Calculated properties

formula & space group & system & functional & remark & highest zone-center phonon frequency [cm-1] & experimental value \\
\hline
Zn₂Cd₄Se₂Te₃S & P1, No. 1 & - & MACE-MPA-0 (machine-learned potential) & without LO-TO splitting & 255 & - \\
COSe & R3m, No. 160 & - & r2SCAN+D3(BJ) & without LO-TO splitting & 2018 & - \\
K4H2ClBr & P2/m & -3% biaxial strain in the (001) plane & r²SCAN & without LO-TO splitting & 654 & - \\
Cd₄SSe₃ & Cm, No. 8 & - & PBEsol & without LO-TO splitting & 259 & - \\
CoWZrSi₂ & I-4m2, No. 119 & (110) plane strained biaxially by +1.5% & HSE06 & doubtful; without LO-TO splitting & 486 & - \\
NbLaBa₂O₆ & I4/m, No. 87 & uniaxially strained by -1.6% along [100] & HSE06 & without LO-TO splitting & 786 & - \\
Zr₂N₂Te & P6₃/mmc, No. 194 & external pressure of 15 GPa & SevenNet-0 (machine-learned potential) & without LO-TO splitting & 521 & - \\
GaInAl2O6 & P-3m1 & - & PBEsol & without LO-TO splitting & 741 & - \\
GeAs₂Te₄ & R-3m, No. 166 & uniaxially strained by -1.2% along [1-100] & rVV10 & without LO-TO splitting & 181 & - \\
dilithium oxide & P4₂/mnm, No. 136 & (001) plane strained biaxially by +2% & PBEsol & without LO-TO splitting & 667 & unstrained Li2O (antifluorite, Fm-3m): highest zone-centre phonon = 520 cm⁻¹ (powder, Raman spectroscopy) \\
Be₂MgSeS₂ & Cc, No. 9 & - & SG4 & without LO-TO splitting & 568 & - \\
HgW₈ & I4/mmm, No. 139 & - & CHGNet 0.3.0 (machine-learned potential) & without LO-TO splitting & 170 & - \\
r-BN & R3m & - & rev-vdW-DF2 & without LO-TO splitting & 1341 & highest zone-centre phonon = 1366 cm⁻¹ (rhombohedral, ABC stacking, powder, Raman spectroscopy) \\
VCu₂MgTe₄ & I-42m, No. 121 & - & r²SCAN & without LO-TO splitting & 272 & - \\
W₃Ti₂CN₄ & P3m1, No. 156 & - & PET-OMat-S (machine-learned potential) & without LO-TO splitting & 673 & - \\
InMn₂CuS₄ & I-42m, No. 121 & - & MACE-MPA-0+D3(BJ) (machine-learned potential) & without LO-TO splitting & 315 & - \\
AuNaS₂ & P4/mbm, No. 127 & - & BEEF-vdW & without LO-TO splitting & 313 & - \\
Al₅InP₄As₂ & P3m1, No. 156 & - & PBEsol & without LO-TO splitting & 457 & - \\
Al3Ni2 & Immm & - & r²SCAN & without LO-TO splitting & 375 & - \\
MoCo2 & Immm & +1% biaxial strain in the (001) plane & PBEsol & without LO-TO splitting & 242 & - \\
CsCl-type AlY & - & - & r²SCAN & without LO-TO splitting & 236 & - \\
Bi₂Au₃KRb₂ & R-3m, No. 166 & external pressure of 2 GPa & PBEsol & without LO-TO splitting & 166 & - \\
Ga₄AlP₄Sb & R3m, No. 160 & - & PBEsol & without LO-TO splitting & 415 & - \\
monoclinic HfO2 & P21/c & +4.5% shear strain between [100] and [010] & r²SCAN & without LO-TO splitting & 783 & unstrained HfO2 (monoclinic, P21/c): highest zone-centre phonon = 774 cm⁻¹ (highest Raman-active mode, Raman spectroscopy) \\
Zn₃Sr₂Ge & Pmm2, No. 25 & - & HSE06 & without LO-TO splitting & 208 & - \\
indium monobismuthide & P4/nmm, No. 129 & - & vdW-DF3-opt1 & without LO-TO splitting & 117 & - \\
In₂SnAu & Pm, No. 6 & - & SevenNet-0 (machine-learned potential) & without LO-TO splitting & 112 & - \\
Cu₂Mg₃Sr & P6/mmm, No. 191 & - & PBEsol & without LO-TO splitting & 329 & - \\
SrRuO3 & I4/mcm & - & PBEsol & without LO-TO splitting & 670 & - \\
Ga₅PAsSb₃ & Imm2, No. 44 & - & PET-OMAD-S (machine-learned potential) & without LO-TO splitting & 315 & - \\
Au₂C & P6₃/mmc, No. 194 & lattice fixed to that of Au₂B & PBEsol & without LO-TO splitting & 266 & - \\
Ga₄HgP₄Se & R3m, No. 160 & (0001) plane strained biaxially by +0.75% & HSE06 & without LO-TO splitting & 379 & - \\